Calculated properties

Calculations on La10OSe14 in I4_1/acd, No. 142 with BLYP yield a formation energy of -2.18 eV/atom.
With GGA-PBEsol, we obtain for defect chalcopyrite zinc gallium selenide a formation energy of -0.61 eV/atom.
With r2SCANh, we obtain for hexagonal lanthanum oxysulfide in P-3m1, No. 164 a volume of 19.8 Å³/atom. In experiments on it, the volume is 19.70 Å³/atom (diffraction).
With MS2, we obtain for Co2TiSi in Fm-3m a spin moment of Co of 1.08 μB and a spin moment of Ti of 0.04 μB.
Calculations on KSi2P3 in C2/c with r2SCANh yield a computed band gap of 1.71 eV.
Calculations on CaB4O7 in P21/c with HSE06+D3 yield a computed band gap of 7.68 eV.
With AM05, we obtain for 211 MAX phase AlTi2C (remark: the same as without the splitting, since it is a metal in AM05) a highest phonon at Γ with LO-TO splitting of 668 cm⁻¹.
Calculations on AlOCl (aluminum oxychloride) in Pmmn, No. 59 with GGA-PBE yield a volume of 17.2 Å³/atom. Measurements on it find a volume of 16.71 Å³/atom (diffraction).
With LDA, we obtain for BaNiF4 (barium nickel fluoride) in Cmc2_1, No. 36 a computed band gap of 1.02 eV.
With LAK, we obtain for alpha-dysprosium a volume of 34.1 Å³/atom. Experimentally, it has a volume of 31.53 Å³/atom (49 K, diffraction).
With BEEF-vdW, we obtain for GaTiCo2 in Fm-3m, No. 225 a spin moment of Co of 0.67 μB.
Calculations on Heusler InMnCu2 with BLYP yield a net magnetic moment of 0.94 μB/atom. As measured, it has a saturation moment per atom of 1 μB.
Calculations on lithiophilite (lithium manganese phosphate) with r2SCAN, with HSE06's ε∞ yield a static dielectric constant of 9.3.
Calculations on altaite (lead telluride) with revTPSS yield a volume of 34.3 Å³/atom. In experiments on PbTe (Fm-3m), the volume is 33.60 Å³/atom (diffraction).
With vdW-DF-cx, we obtain for Tl2TeBr6 in P4/mnc a volume of 32.2 Å³/atom. Experimentally, it has a volume of 33.10 Å³/atom (diffraction).
With B3LYP, we obtain for In4Se3 in Pnnm (remark: it relaxed far from the starting structure) a volume of 32.5 Å³/atom.